## TiCo3Pd5 [Imm2, orthorhombic]
DFT (PBEsol) results
density of states within about 0.2 eV of the Fermi level: 1.032 states/eV per atom
spin polarisation near the Fermi level: -62.52 %
largest spin moment on one atom: 1.750 μB

## LaSc2Si4 [Immm, orthorhombic], -0.5% biaxial strain in the (001) plane
r2SCAN meta-GGA results
density of states within about 0.2 eV of the Fermi level: 0.411 states/eV per atom
energy relative to the unstrained cell: 0.718 meV/atom
mean in-plane stress, positive in tension: -1.140 GPa

## Nb2CSe2 [R-3m, rhombohedral], started as R-3m
vdW-DF3-opt2 results
volume: 17.3 Å³ per atom

## ordered SrTe0.5Se0.5 [P4/mmm, tetragonal]
r2SCAN+rVV10 results
volume: 30.5 Å³ per atom

## Ti5RuFe4 [P4/mmm, tetragonal], +2.4% uniaxial strain along [110]
r2SCAN meta-GGA results
volume: 13.2 Å³ per atom

## Rh3Ni3Ru2Al8 [P4/mmm, tetragonal], P4/mmm order with 50% unlike pairs
r2SCAN+rVV10 results
formation energy: -0.88 eV per atom

## ZrWS3Se [Pm, monoclinic]
TPSS results
density of states within about 0.2 eV of the Fermi level: 0.552 states/eV per atom

## MnP-type PdSn, +0.75% uniaxial strain along [100]
r2SCAN meta-GGA results
density of states within about 0.2 eV of the Fermi level: 0.230 states/eV per atom
energy relative to the unstrained cell: 0.207 meV/atom
uniaxial stress, positive in tension: 0.436 GPa

## C3H12GaN [R3m, rhombohedral]
rVV10 results
remark: doubtful
hole mass (harmonic mean over directions): 1.851 m_e

## digallium triselenide [P61, hexagonal], +1% biaxial strain in the (10-10) plane
HSE06 hybrid DFT results
volume: 25.9 Å³ per atom
experiment: unstrained Ga2Se3 (Cc): volume 24.56 Å³/atom (diffraction)

## epsilon-Cu3Sn [Pmmn, orthorhombic]
OFR2 results
density of states within about 0.2 eV of the Fermi level: 0.272 states/eV per atom

## BePb2SnTe4 [P2/m]
MACE-MPA-0 (machine-learned potential) results
shear modulus (Hill average): 14.20 GPa
Young's modulus (Hill average): 36.90 GPa
Poisson's ratio (Hill average): 0.299
longitudinal speed of sound in a polycrystal: 2.651 km/s
transverse speed of sound in a polycrystal: 1.420 km/s
elastic Debye temperature: 150.3 K

## Ba2IrO4 [I4/mmm, tetragonal], -1% biaxial strain in the (001) plane
PET-OMat-S (machine-learned potential) results
volume: 15.7 Å³ per atom

## BaSrPt2O6 [P3m1, trigonal]
HSE06 hybrid DFT results
calculated band gap: 3.55 eV

## MnNi5 [Imm2, orthorhombic], on the lattice of MnPd5
HSE06 hybrid DFT results
calculated band gap: 0.00 eV

## Rb2Si2Se5 [C2/c], -3.6% biaxial strain in the (001) plane, other dimensions held
GW (G0W0@PBEsol) results
calculated smallest direct gap: 3.888 eV

## Sc3Fe2Co6Ni [R-3m, rhombohedral]
r2SCAN meta-GGA results
density of states within about 0.4 eV of the Fermi level: 0.926 states/eV per atom
spin polarisation near the Fermi level: -60.15 %
largest spin moment on one atom: 2.730 μB

## Cu3Mg [Pm-3m]
EAM (force field) results
longitudinal speed of sound in a polycrystal: 4.647 km/s
transverse speed of sound in a polycrystal: 1.970 km/s
elastic Debye temperature: 270.0 K

## Hf2MoSe6 [C2/m, monoclinic]
DFT-LDA results
magnetic moment: 0.12 μB per atom

## SC16 GaAs [Pa-3], -4.5% uniaxial strain along [111]
GFN1-xTB (tight binding) results
energy relative to the unstrained cell: 12.06 meV/atom
uniaxial stress, positive in tension: -3.872 GPa

## Ir4Pt5 [I4/mmm, tetragonal]
rVV10 results
density of states within about 0.2 eV of the Fermi level: 1.422 states/eV per atom

## Cr3PtAu4 [P2/m, monoclinic], -1.2% uniaxial strain along [100]
DFT (PBEsol) results
lattice constant a: 5.528 Å
lattice constant b: 3.964 Å
lattice constant c: 5.631 Å
density: 15.33 g/cm³
mean distance to the nearest neighbour: 2.742 Å
shortest distance from Pt to its first shell of neighbours: 2.764 Å

## Ti3VAl2N2 [P-6m2, hexagonal]
DFT (PBEsol) results
density of states within about 0.4 eV of the Fermi level: 0.498 states/eV per atom
energy relative to the P3m1 order: 0.178 meV/atom

## TiNiGe [P-6m2], on the lattice of TiIrGe
DFT (PBEsol) results
density of states within about 0.2 eV of the Fermi level: 0.738 states/eV per atom
mean Fermi velocity: 2.499 10⁵ m/s
shear modulus (Hill average): 61.18 GPa
Young's modulus (Hill average): 154.3 GPa
elastic constant C11: 195.2 GPa
elastic constant C12: 74.87 GPa